LDA predicts that a freestanding sheet of tetradymite-type Sb2SeTe2 (space group R-3m, no. 166) (3 layers) has an ionisation energy of 4.9 eV.

PBE+D3(BJ) gives a freestanding sheet of romarchite (tin(II) oxide) (1 layer) an ionisation energy of 5.4 eV. Measurements on SnO (P4/nmm) find an ionisation energy of 4.65 eV (film, p-type, measured in air, photoelectron spectroscopy in air).

PBE gives the ScInN2 (110) surface (space group P4/mmm, no. 123) (11.4 Å film) an ionisation energy of 3.6 eV.

PBEsol gives a freestanding sheet of BiSb3Te2Se4 (remark: doubtful) an ionisation energy of 5.4 eV.

rev-vdW-DF2 predicts that a freestanding sheet of orthorhombic diantimony triselenide (2 layers) has an ionisation energy of 5.2 eV. In experiments on Sb2Se3 (orthorhombic, Pbnm setting, Pnma), the ionisation energy is 5.13 eV ((100) face, XPS valence band edge and secondary electron cut-off).

PBEsol gives V_Te× in a sheet of MoSTe (under +1% of biaxial strain in its plane, 36-atom cell) (remark: doubtful) an ionisation energy of 4.5 eV.

PBE gives Zr_Hf in a sheet of hafnium chloronitride (1 in 8) an ionisation energy of 6.7 eV.

HSEsol predicts that the SnSi2Ge3 (100) surface (space group I-4m2, no. 119) (6.1 Å film, hydrogen-capped) has an ionisation energy of 4.9 eV.